Simulation summary

1. HfZrC2 in R-3m, +2.4% biaxial strain in the (11-20) plane: rVV10 N(E) within ~0.2 eV of E_F 0.148 states/eV per atom
2. barium hydride (BaH2) in Pnma: PBE0@PBE computed minimum direct energy gap 5.118 eV
3. lead hafnium zirconium oxide (Pb2HfZrO6) in P4/mmm: SevenNet-l3i5 (machine-learned potential) (remark: without LO-TO splitting) ω_max(Γ) 721 cm^-1
4. Cu in Fm-3m: DFT-PBE mean atomic volume 12.0 Å3/atom [observed: volume 11.83 Å³/atom (diffraction)]
5. strontium ruthenium lead oxide (Sr2RuPbO6) in I4/m: DFT-PBEsol (remark: doubtful) N(E) within ~0.2 eV of E_F 0.240 states/eV per atom, spin polarization near E_F -56.61 %
6. GeSi5C5Sn in Cm: DFT-PBEsol mean atomic volume 12.6 Å3/atom
7. wurtzite AlN in P6_3mc, biaxially strained by -0.8% in the (10-10) plane: DFT (LDA) unit-cell parameter c 4.894 Å, calculated density 3.392 g/cc, average distance from each atom to its closest neighbor 1.865 Å, minimum first-shell distance around Al 1.865 Å, d_max from Al to its first coordination shell 1.876 Å, strain perpendicular to the (10-10) plane 0.517 % [observed: unstrained AlN (P63mc): density 3.255 g/cm³; unstrained AlN (wurtzite, P63mc): a = 3.112, c = 4.981 Å]
8. Ru2Pd2GeSi3 in Pm: PET-OMat-S (machine-learned potential) (remark: without LO-TO splitting) ω_max(Γ) 377 cm^-1
9. Be2Zn3Se2Te3 in R3m: DFT-PBE bulk modulus B_0 52 GPa
10. potassium zirconium molybdenum oxide (K2ZrMoO6) in P4/mmm, at 6 GPa: SCAN computed bandgap energy 0.00 eV
11. wurtzite GaP in P63mc, -1.6% uniaxial strain along [0001]: MACE-MPA-0 (machine-learned potential) energy relative to the unstrained structure 2.891 meV/atom, uniaxial stress (+ tensile, − compressive) -2.760 GPa
12. barium strontium zirconium oxide (BaSrZr2O6) in Pmm2, +3% strain along [001], no Poisson relaxation: DFT (LDA) conduction-band effective mass 0.58 m0
13. SnSi3O8 in C2: MS2 (remark: doubtful) directionally averaged hole effective mass (harmonic mean) 4.275 m0
14. ZnAl2GeO6 in P-6m2: DFT (LDA) (remark: doubtful: it includes the strain energy of another functional's geometry) ΔE_f -2.40 eV atom⁻¹
15. Si3CO8 in C2: MACE-MPA-0 (machine-learned potential) (remark: without LO-TO splitting) ω_max(Γ) 1160 cm^-1
16. titanium lead sulfide (TiPb2S6) in P-3m1: PBE0 (remark: doubtful: the step to a band edge, which was taken from another method's bands, may not hold here) computed minimum direct energy gap 1.807 eV